r2SCAN run on cubic cesium chromium nitride (CsCrN2) (No. 227) finished: maximum atomic magnetic moment μ_max = 0.99 μB, magnetization = 0.17 T, absolute spin polarisation at the Fermi level = 81 %, energy gain of the FM state over the most stable alternative spin configuration = 33 meV per magnetic atom
r2SCAN run on orthorhombic Fe3Pd5 intermetallic (No. 65) finished: maximum atomic magnetic moment μ_max = 3.43 μB, magnetization = 1.20 T, absolute spin polarisation at the Fermi level = 56 %, energy gain of the FM state over the most stable alternative spin configuration = 25 meV per magnetic atom
r2SCAN run on tetragonal calcium lutetium manganese silicide (CaLuMn4Si4) (No. 123) finished: maximum atomic magnetic moment μ_max = 3.25 μB, magnetization = 0.00 T, absolute spin polarisation at the Fermi level = 0.00 %, energy gain of the FM state over the most stable alternative spin configuration = -69 meV per magnetic atom
r2SCAN run on orthorhombic lithium silver fluoride (LiAg2F4) (No. 70) (remark: the magnetic order is undecided) finished: maximum atomic magnetic moment μ_max = 0.31 μB, magnetization = 0.12 T, absolute spin polarisation at the Fermi level = 100 %, energy gain of the FM state over the most stable alternative spin configuration = 0.0 meV per magnetic atom
r2SCAN+rVV10 run on CoTaTe2 (P21/c) finished: maximum atomic magnetic moment μ_max = 1.05 μB, magnetization = 0.00 T, absolute spin polarisation at the Fermi level = 0.00 %, energy gain of the FM state over the most stable alternative spin configuration = -21 meV per magnetic atom
r2SCAN run on cubic Mn7Co intermetallic (No. 229) finished: maximum atomic magnetic moment μ_max = 3.70 μB, magnetization = 0.60 T, absolute spin polarisation at the Fermi level = 19 %, energy gain of the FM state over the most stable alternative spin configuration = -199 meV per magnetic atom
r2SCAN run on orthorhombic YCo2In intermetallic (No. 51) (remark: the magnetic order is undecided) finished: maximum atomic magnetic moment μ_max = 1.92 μB, magnetization = 0.00 T, absolute spin polarisation at the Fermi level = 0.00 %, energy gain of the FM state over the most stable alternative spin configuration = -2 meV per magnetic atom
revTPSS run on α-Co2Si (remark: the magnetic order is undecided) finished: maximum atomic magnetic moment μ_max = 0.54 μB, magnetization = 0.28 T, absolute spin polarisation at the Fermi level = 9 %, energy gain of the FM state over the most stable alternative spin configuration = 5 meV per magnetic atom
r2SCAN run on cubic Ni2FeAl intermetallic (No. 225) finished: maximum atomic magnetic moment μ_max = 3.09 μB, magnetization = 0.94 T, absolute spin polarisation at the Fermi level = 63 %, energy gain of the FM state over the most stable alternative spin configuration = 16 meV per magnetic atom
r2SCAN run on monoclinic cobalt vanadium selenide (CoV2Se4) (No. 12) (remark: the magnetic order is undecided) finished: maximum atomic magnetic moment μ_max = 2.27 μB, magnetization = 0.00 T, energy gain of the FM state over the most stable alternative spin configuration = -11.4 meV per magnetic atom
r2SCAN+U run on monoclinic lithium cobalt chromium oxide (LiCoCrO4) (No. 15) finished: maximum atomic magnetic moment μ_max = 1.71 μB, magnetization = 0.36 T, energy gain of the FM state over the most stable alternative spin configuration = 2.6 meV per magnetic atom
r2SCAN+U run on CeMn2SnO6 (R3) finished: maximum atomic magnetic moment μ_max = 4.16 μB, magnetization = 0.00 T, energy gain of the FM state over the most stable alternative spin configuration = -25 meV per magnetic atom
r2SCAN run on Ti2In (P-3m1) finished: maximum atomic magnetic moment μ_max = 1.36 μB, magnetization = 0.17 T, absolute spin polarisation at the Fermi level = 12 %, energy gain of the FM state over the most stable alternative spin configuration = -185 meV per magnetic atom
r2SCAN run on tetragonal Fe5Ni2 intermetallic (No. 139) (remark: the magnetic order is undecided) finished: maximum atomic magnetic moment μ_max = 2.97 μB, magnetization = 2.19 T, absolute spin polarisation at the Fermi level = 67 %, energy gain of the FM state over the most stable alternative spin configuration = 3 meV per magnetic atom
r2SCAN run on tetragonal barium gallium oxide (Ba3GaO5) (No. 140) finished: maximum atomic magnetic moment μ_max = 0.51 μB, magnetization = 0.08 T, absolute spin polarisation at the Fermi level = 100 %, energy gain of the FM state over the most stable alternative spin configuration = 31 meV per magnetic atom
r2SCAN run on Fe2AlB2 MAB phase finished: maximum atomic magnetic moment μ_max = 1.56 μB, magnetization = 0.77 T, absolute spin polarisation at the Fermi level = 77 %, energy gain of the FM state over the most stable alternative spin configuration = 15 meV per magnetic atom; vs observed: ordered moment 1.3 μB (for Fe, at 8 K, by neutron diffraction, on a powder), saturation moment per atom 0.5 μB (orthorhombic AlFe2B2 type, powder, SQUID magnetometry)
r2SCAN run on florenskyite (TiFeP) finished: maximum atomic magnetic moment μ_max = 2.05 μB, magnetization = 0.00 T, absolute spin polarisation at the Fermi level = 0.00 %, energy gain of the FM state over the most stable alternative spin configuration = -52 meV per magnetic atom
r2SCAN run on cubic Hf2Mn intermetallic (No. 227) finished: maximum atomic magnetic moment μ_max = 3.04 μB, magnetization = 0.00 T, absolute spin polarisation at the Fermi level = 0.00 %, energy gain of the FM state over the most stable alternative spin configuration = -120 meV per magnetic atom
r2SCAN+U+rVV10 run on monoclinic NH4FePO4·H2O (No. 7) finished: maximum atomic magnetic moment μ_max = 3.43 μB, magnetization = 0.00 T, energy gain of the FM state over the most stable alternative spin configuration = -12 meV per magnetic atom
r2SCAN run on cubic Mn3Ga intermetallic (No. 225) finished: maximum atomic magnetic moment μ_max = 3.78 μB, magnetization = 0.76 T, absolute spin polarisation at the Fermi level = 2 %, energy gain of the FM state over the most stable alternative spin configuration = -190 meV per magnetic atom; vs observed: Mn3Ga (I4/mmm): ordered moment 3 μB (powder, for Mn, neutron diffraction); Mn3Ga (cubic D0_3, Fm-3m): saturation magnetisation 0.113 T (film, 300 K, on V-buffered MgO, possible atomic disorder)
r2SCAN run on MgCr2O4 (Fd-3m) finished: maximum atomic magnetic moment μ_max = 2.41 μB, magnetization = 0.00 T, energy gain of the FM state over the most stable alternative spin configuration = -38 meV per magnetic atom; vs observed: ordered moment 2.63 μB (for Cr, 4.2 K)
r2SCANh run on Ruddlesden–Popper Sr3V2O7 finished: maximum atomic magnetic moment μ_max = 0.75 μB, magnetization = 0.00 T, energy gain of the FM state over the most stable alternative spin configuration = -60 meV per magnetic atom
r2SCAN run on NdFe2Ge2 (I4/mmm) (remark: 4f moments left out) finished: maximum atomic magnetic moment μ_max = 2.82 μB, magnetization = 0.71 T, absolute spin polarisation at the Fermi level = 28 %, energy gain of the FM state over the most stable alternative spin configuration = 22 meV per magnetic atom; vs observed: saturation moment per atom 0.64 μB (in a saturating field, along c, 2 K, SQUID magnetisation at 55 kOe)
r2SCAN+U+rVV10 run on trigonal CoAs2O6 (No. 162) finished: maximum atomic magnetic moment μ_max = 2.67 μB, magnetization = 0.00 T, energy gain of the FM state over the most stable alternative spin configuration = -7 meV per magnetic atom; vs observed: ordered moment 2.66 μB (for Co, low-temperature neutron powder diffraction)